Calculated properties

formula & space group & system & theory & remark & result & experiment \\
\hline
Ag1 Ge1 Rh1 S4 & Imma & - & GW (G0W0 from r²SCAN) & doubtful: the step to a band edge, which was taken from another method's bands, may not hold here & calculated E_gap 1.47 eV & - \\
V4NbC4 & I4/m & - & revTPSS & doubtful: it includes the strain energy of another functional's geometry & ΔHf -0.59 eV atom⁻¹ & - \\
Br1 Lu3 O4 & P4/mmm & - & MACE-MPA-0 (machine-learned potential) & - & lowest zone-center optical phonon frequency (negative if imaginary) -46.80 cm^-1 & - \\
Ag1 Ni1 Y1 & Imma & - & PBEsol & - & lowest zone-center optical phonon frequency (negative if imaginary) -29.50 cm^-1 & - \\
Bi1 Br6 Li2 Na1 & R-3 & +2.25% (0001) biaxial strain, out-of-plane dimension fixed & PBEsol & without LO-TO splitting & highest-frequency Γ mode without LO–TO splitting 246 cm^-1 & - \\
Cu1 In1 Pd2 & Fm-3m & - & LDA & - & average volume per atom 14.5 A^3/atom & - \\
F6 Hf1 Na2 & P-31m & - & HSE06 & - & calculated Eg (direct) 9.767 eV & - \\
TlSbF4 & C2 & - & PBEsol & - & average volume per atom 19.5 A^3/atom & TlSbF4 (P21/c): volume = 18.04 Å³/atom (diffraction) \\
Cr1 Fe4 Ni1 & F-43m & - & PBEsol & doubtful & elastic tensor component C44 137.4 GPa; largest atomic spin magnetic moment 1.968 μ_B; ν_VRH 0.239; polycrystalline longitudinal elastic wave velocity vl 6.517 km s⁻¹; polycrystalline transverse sound velocity 3.815 km s⁻¹; elastic Debye temperature θD 564.4 K & - \\
ZrNbTi2N4 & Pmm2 & - & AM05 & doubtful: it includes the strain energy of another functional's geometry & ΔHf -1.84 eV atom⁻¹ & - \\
ZrZnNi4 & F-43m & at 2.5 GPa & HSE06 & without LO-TO splitting & highest-frequency Γ mode without LO–TO splitting 394 cm^-1 & - \\
Mg1 O4 Sc2 & Fd-3m & - & BLYP & - & average volume per atom 12.6 A^3/atom & - \\
Si3 Sn1 & Imm2 & under uniaxial strain of +1.6% in the [001] direction & M08-HX & - & calculated E_gap 2.47 eV & - \\
rhombohedral ZnIn2S4 & R3m & - & SevenNet-l3i5+D3(BJ) (machine-learned potential) & without LO-TO splitting & highest-frequency Γ mode without LO–TO splitting 343 cm^-1 & - \\
Ba4Zr3PbO12 & Im-3m & +1.6% uniaxial strain along [111], other dimensions held & r2SCAN & without LO-TO splitting & highest-frequency Γ mode without LO–TO splitting 742 cm^-1 & - \\
InBSb2 & P-4m2 & - & PET-OMat-S (machine-learned potential) & without LO-TO splitting & highest-frequency Γ mode without LO–TO splitting 483 cm^-1 & - \\